formula; symmetry; system; method; result; measured
ScAlO3 perovskite; -; (1 2 1) surface plane; r2SCAN; surface energy per unit area 1.67 J/m2; -
Ba2Ir5B4; Fmmm; -; r2SCAN; ΔHf -0.54 eV atom⁻¹; -
Pd2AuIn2; Cmc21; -; HSE06; calculated VBM–CBM gap 0.00 eV; -
K3I2Br; P-3m1; (10-12) surface plane; r2SCAN; surface energy per unit area 0.11 J/m2; -
Co2As2O5; P-1; -; r²SCAN+U; bulk modulus 47 GPa; -
CuV3O8; P-1; -; r²SCAN+U; ΔHf -2.09 eV atom⁻¹; -
scheelite-type BaWO4; I41/a; -; the RPA on formation and cohesion (on r²SCAN's orbitals); "RPA cohesive energy 6.15 eV atom⁻¹; E_f (RPA) -2.81 eV atom⁻¹"; formation enthalpy = -2.91 eV/atom (298 K)
Ti5Rh; Cmcm; -; r2SCAN; cell volume per atom 16.8 A^3/atom; -
melilite-type Sr2CoGe2O7; -; -; r2SCAN; "mass per unit volume 4.59 g cm⁻³; signed distance to the hull of all other phases (positive above) 9 meV atom⁻¹; cohesive energy Ec 5.29 eV atom⁻¹"; -
CaMg4Pd2; P42/mnm; -; r2SCAN; "G 22 GPa; tensile modulus 58 GPa"; -
Y2MnRu3; P63/mmc; (10-11) surface plane; r2SCAN; E_vac − EF 3.06 eV; -
Cs2KSbF6; Fm-3m; -; HSE06; calculated min. direct gap 5.50 eV; -
Be2SeS; R3m; -; r2SCAN; "mass per unit volume 3.39 g cm⁻³; signed distance to the hull of all other phases (positive above) 19 meV atom⁻¹; cohesive energy Ec 4.33 eV atom⁻¹"; -
antiperovskite Fe3SnC; Pm-3m; -; r2SCAN; "G 80 GPa; tensile modulus 203 GPa"; -
Fe8Co; I4/mmm; (1 0 0) surface plane; r2SCAN; surface energy per unit area 2.46 J/m2; -
Heusler Rh2MnPb; -; (1 1 1) surface plane; r2SCAN; E_vac − EF 3.95 eV; -
Th4PS3; Pm-3m; -; r2SCAN; magnetic moment 0.00 μ_B/atom; -
FeP4O11; P-1; -; r²SCAN+U; cell volume per atom 12.8 A^3/atom; volume = 12.67 Å³/atom (293 K, diffraction)
C4N4S3; Pbcn; -; r²SCAN+rVV10; "mass per unit volume 1.96 g cm⁻³; signed distance to the hull of all other phases (positive above) 564 meV atom⁻¹; cohesive energy Ec 4.84 eV atom⁻¹"; -
Ca2RhCu3; Cm; -; r2SCAN; ΔHf -0.15 eV atom⁻¹; -
GeSi2O6; C2; (0 0 1) surface plane; r2SCAN; surface energy per unit area 0.59 J/m2; -
ZrNCl; R-3m; -; r²SCAN+rVV10; "mass per unit volume 4.50 g cm⁻³; signed distance to the hull of all other phases (positive above) -194 meV atom⁻¹; cohesive energy Ec 6.22 eV atom⁻¹"; -
rock salt YSb; -; -; r2SCAN; "mean linear thermal expansion coefficient at room temperature within the full quasi-harmonic approximation (r2SCAN) 10.6 10⁻⁶/K; percentage of the positive CTE contribution offset by negative-Grüneisen modes at room temperature (r2SCAN) 1 %"; -
MgAu2SnS4; P-4; -; r2SCAN; cell volume per atom 28.8 A^3/atom; -
MgHgSn2P4; I-4; (001) surface; r2SCAN; surface energy per unit area 0.72 J/m2; -
Li3P11; R3; -; r²SCAN+rVV10; "mass per unit volume 1.83 g cm⁻³; signed distance to the hull of all other phases (positive above) 109 meV atom⁻¹; cohesive energy Ec 3.34 eV atom⁻¹"; -
ScWN3; R3c; -; r2SCAN; magnetic moment 0.00 μ_B/atom; -
Ba4Si3Br2; P21/c; -; r²SCAN+rVV10; cell volume per atom 31.8 A^3/atom; volume = 31.82 Å³/atom (diffraction)
In4SnSe8; R3m; -; r²SCAN+rVV10; magnetic moment 0.00 μ_B/atom; -
Nb2Fe3Co; P63/mmc; -; r2SCAN; bulk modulus 158 GPa; -
Ti2VO5; C2/c; -; r²SCAN+U; calculated min. direct gap 0.63 eV; -
TiO(SO4); Pnma; -; r2SCAN; magnetic moment 0.00 μ_B/atom; -